## defect chalcopyrite HgIn2Te4 [I-4]
rVV10 results
calculated band gap: 0.3 eV
experiment: band gap = 0.86 eV (defect chalcopyrite, 298 K, structure assignment uncertain)

## zircon-type HoVO4
PBE+D3 results
remark: 4f levels left out
calculated band gap: 2.9 eV
experiment: band gap = 3.79 eV (optical absorption)

## kagome-staircase Ni3V2O8
LAK results
calculated band gap: 2.4 eV
experiment: band gap = 2.35 eV (Kagome staircase, commensurate antiferromagnetic state, single crystal, 1.6 K, optical absorption)

## orthorhombic SiP [Cmc21]
hybrid DFT (HSE06) results
calculated band gap: 2.4 eV
experiment: band gap = 1.71 eV

## barium indium oxide BaIn2O4 [P21/c]
r²SCAN0 results
calculated band gap: 3.9 eV
experiment: band gap = 2.8 eV (monoclinic, powder, diffuse reflectance)

## olivine Cd2GeO4, r²SCAN-relaxed geometry
QSGW with the vertex results
calculated band gap: 4.4 eV
experiment: optical gap = 3.15 eV (taken as an indirect transition, at an unstated temperature, from photoelectrolysis spectra)

## anti-ReO3 Cu3N, r²SCAN-relaxed geometry
r²SCAN0 results
calculated band gap: 1.6 eV
experiment: band gap = 1.75 eV

## manganese tantalum oxide Mn3Ta2O8 [I41/a]
hybrid DFT (HSE06) results
calculated band gap: 3.8 eV

## cadmium thiogallate (CdGa2S4), r²SCAN-relaxed geometry
G₀W₀@HSE06 results
calculated band gap: 3.9 eV
experiment: band gap = 3.44 eV (298 K, direct; nature of gap disputed, absorption)

## cesium cadmium telluride Cs2Cd3Te4 [Ibam], structure from r2SCAN with the rVV10 vdW correction
G₀W₀@HSE06 results
calculated band gap: 3.1 eV
experiment: band gap = 2.45 eV (direct)

## 1:2 ordered perovskite Ba3MgNb2O9
r²SCAN+D3 results
calculated band gap: 3.3 eV

## tetragonal TlInTe2 [I4/mcm], structure from r2SCAN with the rVV10 vdW correction
G₀W₀@r²SCAN results
calculated band gap: 1.2 eV
experiment: band gap = 0.86 eV (indirect)